1. BN (P-6m2), +0.5% uniaxial strain along [11-20]: rev-vdW-DF2 (remark: without LO-TO splitting) top zone-centre optical mode 1338 cm⁻¹ [observed: unstrained BN (hexagonal, AA' stacking, P63/mmc): highest zone-centre phonon 1367 cm⁻¹ (infrared spectroscopy)]
2. Mn4Sn4O13 (F-43m): PBE+U largest on-site spin moment 3.130 μ_B
3. Ta2WN3 (P-62m): revPBE cell volume per atom 11.5 Å3/atom
4. CuGaSTe (R3m), -1% uniaxial strain along [0001]: PET-MAD-S 1.6 (machine-learned potential) frequency of the lowest Γ-point optical mode (negative values denote imaginary frequencies) 52.68 cm⁻¹
5. In2AlP3 (P-3m1), P-3m1 order with 17% unlike pairs: PET-OMAD-S (machine-learned potential) formation energy -0.12 eV atom⁻¹
6. Ti4W3IrSi8 (Pm), at 4 GPa: PET-OMAD-S (machine-learned potential) cell volume per atom 13.8 Å3/atom
7. Mg2SnSiO6 (R3), +3% uniaxial strain along [0001]: GGA-PBEsol average electron effective mass 0.36 m_0
8. NbSiC2 (P3m1): GGA-PBE formation energy 0.10 eV atom⁻¹
9. ordered Si0.625Ge0.375 (P-43m), -2.25% uniaxial strain along [110], other dimensions held: GGA-PBEsol theoretical band gap 0.17 eV
10. ordered W0.5Mo0.5O2 (Cmmm): RPBE cell volume per atom 11.4 Å3/atom
11. VMoN2 (P4/mmm), on the lattice of TiMoN2: RPBE (remark: doubtful) DOS near EF (about ±0.2 eV) 0.788 states/eV per atom, avg. Fermi velocity vF 3.610 10⁵ m/s, spin polarisation of the electronic states near the Fermi level 13.59 %, largest on-site spin moment 1.340 μ_B
12. HfZr2TiO8 (Pmm2): AM05 (remark: doubtful: it includes the strain energy of another functional's geometry) formation energy -3.25 eV atom⁻¹